DFT results

Q: What does r2SCAN+rVV10 give for AcZn2PN4 (I-42m)?
A: The average volume per atom is 12 Å^3/atom.

Task: estimate the LDA result for H6O2ICl (R3m) (ε_biax = -3% in the (0001) plane) (remark: doubtful: it relaxed to a cell whose proportions differ from the given one's by over 8%).
Answer: average volume per atom 12 Å^3/atom

Task: estimate the r²SCAN result for CoPtF6 (R-3) (ε_biax = +1.6% in the (10-10) plane).
Answer: average volume per atom 12 Å^3/atom
Experimentally, unstrained CoPtF6 (R-3) has a volume of 12.46 Å³/atom (diffraction).

Task: estimate the MACE-MPA-0 (machine-learned potential) result for YGaOSe2 (P4/nmm).
Answer: average volume per atom 20 Å^3/atom

Q: What does PBEsol give for CdPt5As (P4/mmm)?
A: The average volume per atom is 16 Å^3/atom.

Task: estimate the r²SCAN result for CsLiZn2P2 (P-3m1).
Answer: average volume per atom 21 Å^3/atom

Q: What does r²SCAN give for Ba2CrSbO6 (Fm-3m) (ε_biax = -0.75% in the (111) plane)?
A: The average volume per atom is 13 Å^3/atom.

Task: estimate the PBEsol result for Ca3Al2Te6 (R3).
Answer: average volume per atom 37 Å^3/atom

Task: estimate the rigid-ion Morse (force field) result for SnSiO4 (I-4) (+1.5% biaxial strain in the (001) plane) (remark: doubtful).
Answer: average volume per atom 23 Å^3/atom

Task: estimate the r²SCAN result for NbV2Al3 (C2/m).
Answer: average volume per atom 15 Å^3/atom

Task: estimate the PBEsol result for Cd3Zn3SeTe5 (P3m1) (+3% uniaxial strain along [0001]).
Answer: average volume per atom 30 Å^3/atom

Q: What does r²SCAN give for rock-salt ScN (Fm-3m) (+1.5% biaxial strain in the (110) plane)?
A: The average volume per atom is 12 Å^3/atom.
As measured, unstrained ScN (Fm-3m) has a volume of 10.94 Å³/atom (diffraction).